TaZrVN3 in P-6 by optB88-vdW => DOS near E<sub>F</sub> (about ±0.2 eV) 0.403 states/eV per atom
rhombohedral InGaZnO<sub>4</sub> in #160, uniaxially strained by -1% along [0001] by r2SCAN => ⟨ε<sub>⊥</sub>⟩ 0.324 %
hexagonal MoTe<sub>2</sub> by rVV10 (remark: without LO-TO splitting) => highest phonon wavenumber at q = 0 (without LO–TO splitting) 273 cm^-1 [experiment: highest zone-centre phonon = 290 cm⁻¹ (micro-Raman)]
Hf3TiC4 in P4/mmm by PBEsol => electron-phonon resistivity at 300 K 19.2 μΩ-cm
cubic LiHfIrGe in #216, fixed LiHfIrSi cell by MS2 => theoretical smallest valence-to-conduction band gap at the same k-point 1.989 eV
tetragonal NbCrC<sub>2</sub> in #123 by r²SCAN+SOC => DOS near E<sub>F</sub> (about ±0.4 eV) 0.312 states/eV per atom, highest spin moment of any atom 2.594 μ_B, maximum on-site orbital magnetic moment (absolute value) 0.020 μ_B, alloy formation enthalpy from the Fm-3m parent compounds NbC and CrC 30.15 meV atom⁻¹
rhombohedral Li<sub>4</sub>CdN<sub>2</sub> in #166 by PET-OMAD-S (machine-learned potential) => elastic modulus C<sub>44</sub> 36.82 GPa, Voigt-Reuss-Hill Poisson ratio ν<sub>VRH</sub> 0.223, polycrystalline longitudinal sound velocity 5.879 km/s, aggregate shear-wave velocity V<sub>S</sub> 3.510 km/s, Θ<sub>D</sub> (elastic) 522.5 K
monoclinic Sr<sub>2</sub>YLuAg<sub>2</sub>Se<sub>6</sub> in #8 by HSE06 => theoretical band gap 1.58 eV